Computed values

- HfSn3O8 (Cmmm): DFT (PBEsol) volume 12.3 Å³/atom
- SiC (P3m1): GFN1-xTB (tight binding) volume 11.8 Å³/atom; vs expt.: SiC (27-layer polytype, R3m): volume 10.34 Å³/atom (diffraction)
- ordered Sn0.25Ge0.75S0.25Se0.75 (Pmm2), at 2 GPa: DFT-LDA volume 21.2 Å³/atom
- Ni3Sn4 (C2/m), at 3 GPa: DFT-LDA volume 16.5 Å³/atom; vs expt.: Ni3Sn4 (C2/m) at ambient pressure: volume 17.86 Å³/atom (diffraction)
- Ta3C2Si (P6_3/mmc): DFT (r2SCAN) volume 12.8 Å³/atom
- AgPbSi (P6_3/mmc): DFT (PBEsol) volume 20.9 Å³/atom
- ordered Ba0.25Ca0.75O (C2/m), -0.75% biaxial strain in the (010) plane: DFT (PBEsol) volume 15.3 Å³/atom
- ordered AlAs0.5Sb0.5 (P3m1): DFT (PBEsol) volume 25.9 Å³/atom
- ZrRu6Ge3Si3 (P-6m2): PET-OMat-S (machine-learned potential) volume 15.2 Å³/atom
- SrLaCuO4 (I4mm): PET-MAD-S 1.6 (machine-learned potential) volume 13.0 Å³/atom
- ScCuCr2S4 (P4/mmm), at 2.5 GPa: MACE-MPA-0 (machine-learned potential) volume 16.3 Å³/atom
- CdNi3O4 (C2/m): SevenNet-l3i5 (machine-learned potential) volume 10.4 Å³/atom
- LaScHf2O7 (C2), -0.8% uniaxial strain along [010]: CHGNet 0.3.0 (machine-learned potential) volume 16.3 Å³/atom
- In2Al3P4As (R3m): DFT-LDA volume 22.6 Å³/atom
- SiGe (Pmma): DFT (PBEsol) volume 21.4 Å³/atom
- Ti4HfCN4 (R3m), +2% uniaxial strain along [11-20]: GFN1-xTB (tight binding) volume 9.7 Å³/atom
- Mn2Ir3Au3 (P-4m2): DFT (PBEsol) volume 14.8 Å³/atom
- ordered GaP0.8As0.2 (Cm): DFT (r2SCAN) volume 20.7 Å³/atom
- GaAlNAs (Pmm2), -1% uniaxial strain along [001]: PET-OMAD-S (machine-learned potential) volume 16.0 Å³/atom
- YFe3 (R-3m), -2.4% biaxial strain in the (0001) plane: DFT (r2SCAN) volume 15.2 Å³/atom
- YAgTi2O6 (Pmn21): DFT (r2SCAN) volume 11.2 Å³/atom
- ordered W0.5Mo0.5N (Cc), -2% biaxial strain in the (001) plane: DFT (PBE) volume 9.9 Å³/atom
- AuCo2BiO4 (C2/m), -3% biaxial strain in the (001) plane: PET-OMat-S (machine-learned potential) volume 11.9 Å³/atom
- ZnGeN2 (P-6m2): PBE+D3(BJ) volume 13.0 Å³/atom; vs expt.: ZnGeN2 (Pna21): volume 11.40 Å³/atom (diffraction)
- CoNi3Ge2Si2 (Pm): MACE-MPA-0 (machine-learned potential) volume 12.7 Å³/atom
- CoAgAl (F-43m): EAM (force field) (remark: not the ground state) volume 17.5 Å³/atom
- ordered Hf0.4Zr0.2Ti0.4N (Imm2), +2% biaxial strain in the (001) plane: DFT (PBEsol) volume 11.0 Å³/atom
- HfZrWC (P-6m2), -3% uniaxial strain along [0001]: DFT (r2SCAN) volume 16.1 Å³/atom
- GeSi3 (Pmn21): DFT (r2SCAN) volume 20.7 Å³/atom
- Ti3Pt2CuAl6 (Imm2): TPSS volume 15.0 Å³/atom
- Ga7AlAs8 (P-4m2): PET-OMat-S (machine-learned potential) volume 23.8 Å³/atom
- ordered Ba0.5Ca0.5MgZn (Amm2), +2% biaxial strain in the (100) plane: DFT (PBE) volume 27.2 Å³/atom